Simulation summary

1. ScLuO3 (space group P3m1): MACE-MPA-0 (machine-learned potential) V/N 12 Å³ per atom
2. Mn2AuAl (space group Pmmm): PBEsol V/N 14 Å³ per atom
3. HgCdSe2 (space group P3m1): r²SCAN V/N 29 Å³ per atom
4. cubic scandium fluoride: AM05 V/N 16 Å³ per atom [measured: volume 16.15 Å³/atom (300 K, diffraction)]